Computed values

According to r²SCAN, La$_{3}$Pd$_{3}$Cu (C2/m) has a volume of 24 Å³ per atom.
At the r²SCAN level, Sc$_{4}$Rh$_{2}$In$_{5}$ (P2/m) shows a mean Bader basin volume (Sc) of 11.9 Å³, a mean Bader basin volume (Rh) of 23.3 Å³ and a mean Bader basin volume (In) of 27.6 Å³.
According to r²SCAN, Y$_{5}$PtZn$_{4}$ (P4/mmm) has a shear modulus of 38.8 GPa, a Young's modulus of 99.0 GPa, a Poisson ratio of 0.27, a density of 6.71 g/cm³, a hydrostatic bulk modulus of 72.8 GPa and a universal anisotropy index of 0.26.
According to r²SCAN, KCuTiTeSeS (P21/m) has an electrons per atom (filled shells, Te 5s) of 1.8, a band centre from the valence band top (filled shells, Te 5s) of -11.31 eV, an electrons per atom (filled shells, Te 5p) of 4.6, a band centre from the valence band top (filled shells, Te 5p) of -2.73 eV, an electrons per atom (filled shells, Se 4p) of 4.9 and a band centre from the valence band top (filled shells, Se 4p) of -3.57 eV.
At the r2SCAN+rVV10 level, C$_{2}$H$_{3}$O$_{3}$PPb (R$\bar{3}$) shows a volume of 13 Å³ per atom. As measured, C2H3O3PPb (R-3) has a volume of 13.22 Å³/atom (296 K, diffraction).
According to r²SCAN, RbPt$_{3}$AlO$_{8}$ (Cm) has a distance to the next valence band of 0.17 eV.
At the r2SCAN+rVV10 shifted to the HSE06 gap level, P (P2/m) shows a computed onset above band gap of 0.25 eV, an onset of direct absorption at 10 per μm of 2.29 eV, a direct absorption at 589 nm of 8.8 per μm and an efficiency of an ideal solar cell 0.5 μm thick by direct absorption of 13.5 %.
At the r2SCAN+rVV10 level, C$_{7}$H$_{13}$Cl$_{2}$N$_{3}$OPt (P$\bar{1}$) shows a nearest neighbours (H–O) of 0.97 Å, a nearest neighbours (N–H) of 1.02 Å, a nearest neighbours (H–C) of 1.08 Å, a nearest neighbours (N–C) of 1.35 Å, a nearest neighbours (N–Pt) of 1.93 Å and a nearest neighbours (H–Cl) of 2.09 Å.
At the r2SCAN+U level, RbMn2PuBr8 (P-3) shows an energy above hull of 75 meV/atom and a density of 4.23 g/cm³.
According to r²SCAN, VMoP (Pnma) has a states at the Fermi level per eV per atom of its element (V 3d) of 1.20, a states at the Fermi level per eV per atom of its element (Mo 4d) of 0.99 and a states at the Fermi level per eV per atom of its element (P 3p) of 0.12.
At the r²SCAN level, Cr$_{3}$B$_{4}$ (Immm) shows a formation energy of -0.4 eV per atom. In the lab, it shows a formation enthalpy of -281.2 kJ/mol (orthorhombic, 298 K).
At the r²SCAN level, V3Co7 (C2/m) shows a volume of 11 Å³ per atom.
According to r2SCAN+rVV10, C$_{8}$H$_{10}$Cl$_{2}$MnN$_{4}$O$_{2}$ (C2/c) has an electrons per atom (filled shells, N 2p) of 3.2, a band centre from the valence band top (filled shells, N 2p) of -5.27 eV, an electrons per atom (filled shells, H 1s) of 0.5, a band centre from the valence band top (filled shells, H 1s) of -7.09 eV, an electrons per atom (filled shells, Cl 3p) of 5.7 and a band centre from the valence band top (filled shells, Cl 3p) of -2.54 eV.
According to r²SCAN, Y$_{2}$Pd$_{12}$As$_{7}$ (P$\bar{3}$) has a mean Bader charge (Y) of 1.79 e, a mean Bader charge (Pd) of -0.19 e and a mean Bader charge (As) of -0.19 e.
According to r²SCAN, YSc$_{2}$SnB (P4/mmm) has an electrons per atom (filled shells, Sn 5p) of 3.4, a band centre from the Fermi level (filled shells, Sn 5p) of -1.95 eV, an electrons per atom (filled shells, B 2p) of 2.8 and a band centre from the Fermi level (filled shells, B 2p) of -1.40 eV.
According to HSE, K$_{4}$CeY$_{3}$Te$_{8}$ (R$\bar{3}$m) has a computed band gap of 2.0 eV.
According to r²SCAN, Ca$_{2}$Pt$_{3}$GaGe$_{4}$ (P$\bar{4}$m2) has a nearest neighbours (Pt–Ge) of 2.45 Å, a nearest neighbours (Ga–Ge) of 2.59 Å and a nearest neighbours (Ca–Ge) of 3.21 Å.
According to r²SCAN, ScMg$_{2}$Au$_{3}$ (P4/mmm) has a mean Bader charge (Sc) of 1.66 e, a mean Bader charge (Mg) of 1.61 e and a mean Bader charge (Au) of -1.63 e.
According to r²SCAN, Sc$_{2}$ZrPd$_{4}$Ge$_{4}$ (Immm) has a mean Bader basin volume (Sc) of 11.1 Å³, a mean Bader basin volume (Zr) of 16.1 Å³, a mean Bader basin volume (Pd) of 18.6 Å³ and a mean Bader basin volume (Ge) of 18.6 Å³.
According to r2SCAN+U, CuWO$_{4}$ (P$\bar{1}$) has a computed least direct gap of 2.34 eV and a computed band gap with spin-orbit coupling of 2.23 eV. In the lab, it shows a band gap of 2.3 eV.
At the r²SCAN level, Y$_{3}$ONSe$_{2}$ (C2/m) shows a quadrupole coupling size (N) of 0.875 MHz and a highest NQR line (N) of 0.698 MHz.
At the r2SCAN+U shifted to the HSE06 gap level, CrVO3 (C2) shows an onset of direct absorption at 1 per μm of 2.89 eV, a computed onset above band gap of 0.07 eV, an onset of direct absorption at 10 per μm of 3.06 eV, a direct absorption at 589 nm of 0.00 per μm and an efficiency of an ideal solar cell 0.5 μm thick by direct absorption of 5.6 %.
According to r²SCAN, Y$_{2}$ScPdGa$_{3}$Ge$_{2}$ (Amm2) has a formation energy of -0.8 eV per atom.
According to r²SCAN, Pd$_{6}$ZnSb (P4/mmm) has an absorption of a small sphere in water (400 to 700 nm) of 14 μm²/μm³ and an absorption of a small sphere in water (700 to 1350 nm) of 3.3 μm²/μm³.
At the HSE level, CsAuPaS$_{3}$ (Cmcm) shows a computed band gap of 2.3 eV.
According to r²SCAN, NiRuPt$_{2}$ (Pmmm) has a formation energy of 0.0 eV per atom.
According to r2SCAN+U, AlCrTaO$_{6}$ (P4$_{2}$nm) has a computed band gap of 0.4 eV.
At the r²SCAN level, Y$_{6}$Mg$_{2}$C (C2/m) shows a field gradient Vzz (Mg) of 0.23 ×10²¹ V/m², a field gradient's asymmetry (Mg) of 0.96, a quadrupole coupling size (Mg) of 1.12 MHz, a highest NQR line (Mg) of 0.299 MHz, a field gradient Vzz (C) of 0.08 ×10²¹ V/m² and a field gradient's asymmetry (C) of 0.24.
At the r2SCAN+U level, Ni$_{6}$OF$_{11}$ (P1) shows a volume of 11 Å³ per atom.
According to r²SCAN, AgCu$_{2}$InS$_{4}$ (I$\bar{4}$2m) has a formation energy of -0.4 eV per atom.
According to r²SCAN, cubic KClO$_{4}$ has a computed least direct gap of 6.04 eV. When KClO4 (Pnma) is measured, the band gap is 6.0 eV (approximate value).
According to r²SCAN, Ba2Ag4Sn3Ge (P-4m2) has an interband ε2 (3 eV) of 9.1 and an interband ε2 (5 eV) of 6.0.